{"formula": "Li3Rh2Zn4", "sg": "P-3m1, No. 164", "case": "neutral Zn vacancy (V_{Zn})", "xc": "r2SCAN", "change of the net moment by a vacancy [μB]": 0.00}
{"formula": "ZrSnO4", "sg": "Cmmm, No. 65", "xc": "r2SCAN", "Fröhlich coupling α of the electrons": 1.51, "binding of the electrons' large polaron [meV]": 120.8, "mass of the electrons' large polaron [mₑ]": 0.539, "Fröhlich coupling α of the holes": 3.16, "binding of the holes' large polaron [meV]": 258.3, "mass of the holes' large polaron [mₑ]": 3.499}
{"formula": "Tl2BaO2", "sg": "R-3m, No. 166", "xc": "a learned potential, on slabs that it relaxed and DFT didn't", "mean surface energy of the equilibrium shape, from slabs that a learned potential relaxed and DFT didn't [J/m²]": 0.28, "share of the equilibrium shape on its main form of face, from slabs that a learned potential relaxed and DFT didn't [%]": 40, "flatness of the equilibrium shape, from slabs that a learned potential relaxed and DFT didn't": 2.01, "elongation of the equilibrium shape, from slabs that a learned potential relaxed and DFT didn't": 1, "sphericity of the equilibrium shape, from slabs that a learned potential relaxed and DFT didn't": 0.825}
{"formula": "Zr2Cr4Si5", "sg": "Ibam", "case": "(110) surface", "xc": "r2SCAN", "surface energy [J/m²]": 1.81}
{"formula": "La2Ni4CuGe3 (001)", "sg": "P-4m2, No. 115", "xc": "the study of adsorption in the RPA (on RPBE's orbitals and structures)", "energy of CO on one atom less that at its best other site, in the RPA [eV]": 0.20}
{"formula": "Cs3In2Cl9", "sg": "R-3c, No. 167", "xc": "r2SCAN", "electronic permittivity by r2SCAN": 2.69}
{"formula": "α-BeSO4", "xc": "r2SCAN+rVV10", "shear modulus [GPa]": 38, "Young's modulus [GPa]": 86}
{"formula": "Ag2SeO4", "sg": "Fddd, No. 70", "xc": "HSEsol", "calculated band gap [eV]": 2.17}
{"formula": "Cu2CdGeSe3S", "sg": "Cm, No. 8", "xc": "r2SCAN+rVV10", "bulk modulus [GPa]": 70}
{"formula": "Cd4GeSe6", "sg": "Cc, No. 9", "xc": "r2SCAN", "electronic permittivity by r2SCAN": 6.90}
{"formula": "Pt2CuAl", "sg": "P4/mmm", "xc": "r2SCAN", "magnetic moment [μB per atom]": 0.00}
{"formula": "orthorhombic BaSi2", "xc": "G0W0 with spin-orbit coupling", "calculated band gap [eV]": 1.45, "lab value": "band gap = 1.3 eV (orthorhombic BaSi2 type, 300 K, indirect)"}
{"formula": "K2Ag2GeSe4", "sg": "Fddd, No. 70", "xc": "r2SCAN", "formation energy [eV per atom]": -0.75}
{"formula": "SrZr63", "sg": "Im-3m", "xc": "r2SCAN", "density [g/cm³]": 6.46, "energy above competing phases [meV/atom]": 131, "cohesive energy [eV/atom]": 5.50, "states at Fermi level [per eV per atom]": 1.43}
{"formula": "Sr4Ag3Cd", "sg": "Pmm2, No. 25", "case": "neutral Sr vacancy (V_{Sr}), Sr-rich", "xc": "r2SCAN", "formation energy [eV]": 1.82}
{"formula": "Sc2Zr5O13", "sg": "R3, No. 146", "xc": "DD-RSH-CAM with spin-orbit coupling", "calculated band gap [eV]": 6.47}
{"formula": "Sr2GeO4", "sg": "Pna21", "xc": "HSE06", "calculated least direct gap [eV]": 5.44, "density [g/cm³]": 4.93, "energy above competing phases [meV/atom]": -44}
{"formula": "ordered Mg0.75Cd0.25Se", "sg": "P-43m, No. 215", "xc": "a hybrid's calculation of manganese's light (HSE06 ΔSCF on r2SCAN+U's structure, scaled to measurement)", "energy of Mn²⁺'s emission [eV]": 2.224}
{"formula": "C6N16 (20-21)", "sg": "P63/m, No. 176", "xc": "r2SCAN", "surface energy [J/m²]": 0.07}
{"formula": "beta-NbPt3", "xc": "r2SCAN", "formation energy [eV per atom]": -0.72}
{"formula": "Ti4MoN4", "sg": "I4/m", "case": "(001) surface", "xc": "r2SCAN", "surface energy [J/m²]": 1.76}
{"formula": "PtS", "sg": "P42/mmc, No. 131", "xc": "HSE06", "calculated least direct gap [eV]": 1.76, "calculated band gap with spin-orbit coupling [eV]": 1.48, "lab value": "optical gap = 0.8 eV (300 K, direct), band gap = 0.64 eV (thermal gap)"}
{"formula": "DyMgPd", "sg": "P-62m, No. 189", "xc": "r2SCAN", "bulk modulus [GPa]": 77}
{"formula": "NbMo", "sg": "Pm-3m, No. 221", "xc": "r2SCAN", "density [g/cm³]": 9.40, "energy above competing phases [meV/atom]": -2, "cohesive energy [eV/atom]": 6.16, "states at Fermi level [per eV per atom]": 0.55}